Calculated properties

PBEsol run on HfAl₂BaO₆ in R32, #155 finished: E_form = -2.99 eV per atom
PBE run on Mn₃CoB₂ in Fmm2, #42 finished: E_form = -0.33 eV per atom
SevenNet-0 (machine-learned potential) run on PdSn4 in Ccce finished: E_form = -0.26 eV per atom; vs measured: formation enthalpy -0.2798 eV/atom
r2SCAN run on PbBaO₂ in P4/mmm, #123 finished: E_form = -1.93 eV per atom
LDA run on NiSc₃C₄ in Immm, #71 finished: E_form = -0.57 eV per atom
PBE+rVV10L run on sulphotsumoite (Bi₃Te₂S) (remark: doubtful: it includes the strain energy of another functional's geometry) finished: E_form = -0.21 eV per atom
PBE run on InBiO4 in Cmcm (remark: doubtful: it includes the strain energy of another functional's geometry) finished: E_form = -0.89 eV per atom
WC run on AgSiF₆ in P-1, #2 finished: E_form = -2.45 eV per atom
SCAN run on IrSbSe in Pca2₁, #29 (remark: doubtful: it includes the strain energy of another functional's geometry) finished: E_form = -0.52 eV per atom
r2SCAN+rVV10 run on NaLiMn3O6 in C2 (remark: doubtful: it includes the strain energy of another functional's geometry) finished: E_form = -2.14 eV per atom
RPBE run on rocksalt silver(I) fluoride in Fm-3m, #225 finished: E_form = -0.95 eV per atom; vs measured: formation enthalpy -205 kJ/mol (at 298 K, from a thermochemical table)
r2SCAN+rVV10 run on Sn₂Au₃Ni₃ in P-6m2, #187 (remark: doubtful: it includes the strain energy of another functional's geometry) finished: E_form = 0.04 eV per atom
LDA run on FeMnSeTe in Pmm2, #25 (remark: doubtful: it includes the strain energy of another functional's geometry) finished: E_form = -0.15 eV per atom
MACE-MPA-0 (machine-learned potential) run on ordered Hf₂.₅Zr₀.₅CN₂ in P-3m1, #164 finished: E_form = -1.55 eV per atom
r2SCAN run on KScZr2O6 in Amm2 (remark: doubtful: it includes the strain energy of another functional's geometry) finished: E_form = -3.30 eV per atom
PBEsol run on Ir₃V in Pm-3m, #221 finished: E_form = -0.50 eV per atom
MACE-MPA-0 (machine-learned potential) run on PtCo2NiB4 in Pm finished: E_form = -0.17 eV per atom
r2SCAN run on Ga₄NP₃ in R3m, #160 finished: E_form = -0.36 eV per atom
PET-OMat-S (machine-learned potential) run on Co₆LiP₄ in P-6m2, #187 finished: E_form = -0.66 eV per atom
SevenNet-l3i5 (machine-learned potential) run on Al₂LuYO₆ in I-42m, #121 finished: E_form = -3.27 eV per atom
r2SCAN run on ReMoTe₄, two-dimensional structure (remark: doubtful: it includes the strain energy of another functional's geometry) finished: E_form = -0.09 eV per atom
PBE+D3(BJ) run on GaSbCl₃I₃ in P3, #143 finished: E_form = -0.86 eV per atom
PBE+U run on Sr4V2BiO9 in Cm finished: E_form = -2.77 eV per atom
LAK run on SnSi4C5 in R3m (remark: doubtful: it includes the strain energy of another functional's geometry) finished: E_form = 0.05 eV per atom
r2SCAN run on AuSr₂N in Cmcm, #63 finished: E_form = -0.74 eV per atom
PBE+D3(BJ) run on AlScSe₂Te in R3m, #160 finished: E_form = -1.04 eV per atom
PBE run on BiAgO₂ in C2/c, #15 finished: E_form = -0.68 eV per atom
optB88-vdW run on Pd3AlPb2I2 in Imm2 finished: E_form = -0.31 eV per atom
PBE+D3 run on Al₂GaN₃ in Cm, #8, Cm-type order, 44% pairs of dissimilar atoms (remark: doubtful: it includes the strain energy of another functional's geometry) finished: E_form = -1.10 eV per atom
PBEsol run on ordered CdS₀.₅Se₀.₅ in Cm, #8 finished: E_form = -0.58 eV per atom
PBEsol+D3(BJ) run on magnesium silicon nitride in P-6m2, #187 finished: E_form = 0.31 eV per atom
PBEsol run on HfZr2SnS8 in I-4 finished: E_form = -1.19 eV per atom